Q: What does SevenNet-l3i5+D3(BJ) (machine-learned potential) give for InTe (space group R3m)?
A: The volume per atom is 35 Å³ per atom.
Experiment gives InTe (Fm-3m) a volume of 29.22 Å³/atom (diffraction).

Q: What does PET-OMat-S (machine-learned potential) give for a (110)-oriented surface of CSi2 (space group Imma) (film 7.6 angstroms in thickness)?
A: The surface energy σ is 1.1 J/m².

Task: estimate the hybrid DFT (HSE06) result for LiSbTe2 (space group R-3m).
Answer: calculated E_g 1.0 eV

Task: estimate the DFT-PBE result for MgO (space group F-43m).
Answer: volume per atom 12 Å³ per atom
In experiments on MgO (Fm-3m), the volume is 9.34 Å³/atom (300 K, diffraction).

Q: What does DFT-PBEsol give for LiAl (space group R-3m) (+2% biaxial strain in the (111) plane)?
A: The average DOS within approximately ±0.4 eV of the Fermi level is 0.172 states/eV per atom.

Task: estimate the DFT-PBEsol result for the (010) surface of TaNbO5 (space group P21/m) (5.7 Å film).
Answer: electron affinity (EA) 3.9 eV

Q: What does DFT-PBEsol give for a (10-10)-oriented surface of TiCoSi (space group P-62m) (film 15.5 angstroms in thickness)?
A: The average DOS within approximately ±0.2 eV of the Fermi level is 0.910 states/eV per atom.

Task: estimate the DFT-PBE result for a neutral vacant W site in CsW3O9 (space group P6/mmm) (26 atoms per supercell, pure elements as reference) (remark: doubtful: it includes the strain energy of another functional's geometry).
Answer: formation energy 15.3 eV